crystal  space group  system  method  remark  result  measured
aluminum  Fm-3m, No. 225  -  GGA-PBE  -  elastic constant C44 35.03 GPa  C44 = 28 GPa (fcc)
Ge3Si3N8  R3, No. 146  -3.6% biaxial strain in the (0001) plane  MACE-MPA-0+D3(BJ) (machine-learned potential)  -  volume 10.0 Å³ per atom  -
InAlAsP  Pmm2  +1% uniaxial strain along [100]  GW (G0W0 from PBE)  -  calculated smallest direct gap 1.528 eV  -
SrPb  Cmcm  +1% uniaxial strain along [100]  PBE+D3  -  volume 37.0 Å³ per atom  unstrained SrPb (Cmcm): volume = 35.66 Å³/atom (diffraction)
RuFe4  Fmmm  +1.8% shear strain between [001] and [100]  MACE-MPA-0 (machine-learned potential)  -  energy relative to the unstrained cell 1.711 meV/atom; shear stress 2.437 GPa  -
MgCdSe2  P3m1, No. 156  -  LDA  -  bulk modulus 54 GPa  -
PdCo5  P-6m2, No. 187  +2.4% biaxial strain in the (11-20) plane, other dimensions held  GGA-PBE  -  mean distance to the nearest neighbour 2.502 Å; shortest distance from Pd to its first shell of neighbours 2.570 Å; longest distance from Pd to its first shell of neighbours 2.737 Å  -
W3MoS8  Pmm2, No. 25  -0.8% biaxial strain in the (010) plane  rev-vdW-DF2  -  hole mass (harmonic mean over directions) 0.676 m_e  -
rutile copper(II) fluoride  P42/mnm, No. 136  -  PBEsol+U  -  density of states within about 0.2 eV of the Fermi level 0.548 states/eV per atom  -
KLaRu2O6  P4/mmm, No. 123  +6.75% shear strain between [100] and [001]  GGA-PBE  doubtful  net magnetic moment 0.10 μB per atom  -
VAlO3  R3c, No. 161  spins alternating (10-10) planes  GGA-PBE  -  density 4.398 g/cm³; mean distance to the nearest neighbour 1.894 Å  -
Ca2AlTaO6  P4/mmm, No. 123  -  GGA-PBEsol  doubtful  hole mass (harmonic mean over directions) 1.182 m_e  -